- Mg2STe [P3m1], +2% biaxial strain in the (11-20) plane: MACE-MPA-0+D3(BJ) (machine-learned potential) V/N 28.0 A^3/atom
- Cu$_2$GaInO$_4$ [P$\bar{3}$m1, no. 164], under biaxial strain of +2.4% in the (0001) plane: HSE06 hybrid DFT calculated bandgap energy 1.56 eV
- AgSiY [P$\bar{6}$2m, no. 189]: GGA-PBE (remark: doubtful) density of states N(E) averaged over approximately E$_F$ ± 0.2 eV 0.157 states/eV per atom
- wurtzite ZnSe [P63mc], -1% biaxial strain in the (0001) plane: GGA-PBE ε$_⊥$ (normal to the (0001) plane) 0.559 %
- MoReS$_2$Se$_2$ [P$\bar{6}$m2, no. 187]: GGA-PBEsol density of states N(E) averaged over approximately E$_F$ ± 0.2 eV 0.376 states/eV per atom
- Cr$_2$MoO$_9$ [Cmmm, no. 65]: PW91 heat of formation -1.66 eV/atom
- GeN$_4$O$_2$Si$_2$Ti [P1, no. 1]: PET-OMAD-S (machine-learned potential) V/N 13.5 A^3/atom
- WReSe₄, nanosheet: DFT-LDA work function Φ 4.97 eV
- CaMgCuS3 [P-6], +2% uniaxial strain along [0001]: GGA-PBE average transverse strain -0.297 %
- InN$_4$Sc$_2$Y [I$\bar{4}$m2, no. 119]: SevenNet-l3i5 (machine-learned potential) V/N 12.8 A^3/atom
- ZrSnSe4, sheet, on the lattice of ZrSnS4: GGA-PBE average distance from each atom to its closest neighbor 2.693 angstrom, thickness excluding van der Waals radii 3.318 angstrom, ⟨d⟩ from the Se site to its 3 NNs 2.708 angstrom
- hafnium disilicide [Fddd, no. 70], at the lattice parameters of TiSi$_2$: r2SCAN meta-GGA calculated bandgap energy 0.00 eV [experiment: unstrained HfSi2 (Cmcm): band gap = 0 eV (metallic, no gap)]
- InSbSe$_2$Te, ultrathin sheet: GGA-PBE (remark: doubtful) mean 2D Young's modulus 5.05 N/m
- GeMgO$_4$Zn [I2$_1$2$_1$2$_1$, no. 24]: GGA-PBE length of lattice vector a 6.782 angstrom, b lattice parameter 7.136 angstrom, lattice parameter c 7.271 angstrom, mass density 4.272 g/cc, average distance from each atom to its closest neighbor 1.841 angstrom, shortest bond length from Mg to its first coordination sphere 1.982 angstrom
- Cu3Ge [Pmmn], on the lattice of Cu3Sn: GGA-PBEsol average distance from each atom to its closest neighbor 2.642 angstrom, ⟨d⟩ from the Ge site to its 12 NNs 2.699 angstrom
- tetragonal BaTiO3 [P4mm], +1% uniaxial strain along [100]: GGA-PBE electron effective mass 0.66 mₑ [experiment: unstrained BaTiO3 (P4mm): electron mass = 6.5 m_e]
- BaO$_9$Sn$_3$Sr$_2$ [P4/mmm, no. 123]: GGA-PBEsol calculated bandgap energy 1.10 eV
- TiCu [P63/mmc]: GGA-PBEsol (remark: without LO-TO splitting) maximum zone-center phonon frequency (no LO-TO splitting) 333 1/cm
- Ba3Zr3Sn2C2 [P-4m2]: GGA-PBEsol mass density 6.330 g/cc, average distance from each atom to its closest neighbor 2.611 angstrom, length of lattice vector a 4.891 angstrom, lattice parameter c 10.39 angstrom, ⟨d⟩ from the Ba site to its 2 NNs 2.701 angstrom
- Mg$_3$O$_4$Zn [Pm$\bar{3}$m, no. 221], shear strain of +3.6% between the [001] and [110] directions: rigid-ion Morse (force field) strain energy per atom 4.165 meV atom⁻¹, τ 3.941 GPa
- AsGa$_2$N [P3m1, no. 156], under biaxial strain of +1.2% in the (0001) plane: r2SCAN meta-GGA strain energy per atom 2.885 meV atom⁻¹, mean in-plane stress σ$_∥$ (positive = tensile) 2.348 GPa
- ScBi₂AlO₆ [R3]: SevenNet-l3i5 (machine-learned potential) B$_0$ 139 GPa
- NbS$_4$Sc [P2/m, no. 10], under biaxial strain of +0.75% in the (100) plane: PBE+D3(BJ) density of states N(E) averaged over approximately E$_F$ ± 0.2 eV 0.127 states/eV per atom, strain energy per atom 0.860 meV atom⁻¹, mean in-plane stress σ$_∥$ (positive = tensile) 1.125 GPa
- HgPbSeTe [R3m, no. 160]: r2SCAN meta-GGA density of states N(E) averaged over approximately E$_F$ ± 0.2 eV 0.223 states/eV per atom, mean magnitude of the group velocity on the Fermi surface 5.614 10⁵ m/s
- t-hafnium(IV) oxide, under biaxial strain of -3% in the (110) plane, other dimensions fixed: GGA-PBE lowest optical phonon frequency at Γ (imaginary shown as negative) 106.1 1/cm, mean clamped-ion dielectric constant 5.089 [experiment: unstrained HfO2 (phase not stated): electronic permittivity = 4 (from refractive index squared)]
- BaBrI [F$\bar{4}$3m, no. 216], at the lattice parameters of BaClI: PET-MAD-S 1.6 (machine-learned potential) lowest optical phonon frequency at Γ (imaginary shown as negative) 88.38 1/cm
- magnesium metagermanate [C2/m, no. 12], under biaxial strain of +2% in the (001) plane: GGA-PBEsol V/N 11.2 A^3/atom [experiment: unstrained MgGeO3 (C2/c): volume = 10.88 Å³/atom (293 K, diffraction)]
- Li4Na2HgPb [P4/mmm]: BLYP V/N 21.4 A^3/atom
- CaO$_6$PbTi$_2$ [Pmm2, no. 25]: GGA-PBE (remark: doubtful) electron effective mass 1.00 mₑ
- ZrTiGe2 [Pmmn]: SCAN (remark: doubtful: it includes the strain energy of another functional's geometry) heat of formation -0.61 eV/atom
- zinc monoxide, ultrathin sheet: GGA-PBE calculated bandgap energy 0.67 eV
- ClN$_2$O [R$\bar{3}$m, no. 166]: DFT-LDA density of states N(E) averaged over approximately E$_F$ ± 0.2 eV 0.568 states/eV per atom